In the lab, AlAs (F-43m) shows a = 5.661 Å (cubic, 300 K). vdW-DF-cx predicts that AlAs has a cell parameter a of 5.684 Å.
As measured, CoPdO2 (R-3m) has a = 2.831, c = 17.746 Å (delafossite 3R, hexagonal setting, powder X-ray diffraction). vdW-DF-cx predicts that delafossite CoPdO2 [R-3m] has a cell parameter a of 2.819 Å and a lattice constant c of 17.720 Å.
As measured, Cs3Sb2Br9 (P-3m1) has a = 7.902, c = 9.712 Å (layered vacancy-ordered perovskite, 300 K, powder XRD). r2SCANh gives Cs₃Sb₂Br₉ [P3̄m1] a cell parameter a of 7.976 Å and a lattice constant c of 9.784 Å.
Measurements on SrClF (P4/nmm) find a = 4.11 Å (E0_1 type). BLYP gives matlockite-type SrClF [P4/nmm] a cell parameter a of 4.217 Å and a lattice constant c of 7.169 Å.
As measured, MgB4 (Pnma) has a = 5.464, b = 4.428, c = 7.472 Å (diffraction, on the paper's own axes). r2SCAN0 gives MgB4 [Pnma] a cell parameter a of 5.445 Å, a b of 4.362 Å and a lattice constant c of 7.407 Å.
In the lab, MnPS3 (C2/m) shows a = 6.077, b = 10.524, c = 6.796 Å (on the paper's own axes). rev-vdW-DF2 gives MnPS3 [C2/m] a cell parameter a of 6.009 Å, a b of 10.420 Å, a lattice constant c of 6.723 Å and a lattice parameter β of 107.15 °.
In the lab, Bi2MnTe4 (R-3m) shows a = 4.334, c = 40.91 Å (diffraction). SCAN predicts that Bi2MnTe4 [R-3m] has a cell parameter a of 4.313 Å and a lattice constant c of 41.878 Å.
As measured, CdSiAs2 (I-42d) has a = 5.884, c = 10.882 Å (chalcopyrite, 298 K). optB88-vdW gives chalcopyrite CdSiAs2 [I-42d] a cell parameter a of 5.959 Å and a lattice constant c of 11.055 Å.
Experiment gives YSi2 (P6/mmm) a = 3.83, c = 4.14 Å (diffraction). PBEsol predicts that YSi₂ [P6/mmm] has a cell parameter a of 4.066 Å and a lattice constant c of 3.894 Å.
Measurements on PdH (Fm-3m) find a = 4.1 Å (NaCl type, approximate value). BEEF-vdW predicts that PdH [Fm-3m] has a cell parameter a of 4.162 Å.
Experiment gives PbO (P4/nmm) a = 3.975, c = 5.023 Å (red, tetragonal, 300 K). revPBE predicts that PbO [P4/nmm] (remark: it relaxed far from the starting structure) has a cell parameter a of 4.098 Å and a lattice constant c of 8.657 Å.
Experiment gives Na3Si17 (Fd-3m) a = 14.717 Å (single crystal, X-ray diffraction from). revPBE predicts that Na3Si17 [Fd-3m] has a cell parameter a of 14.854 Å.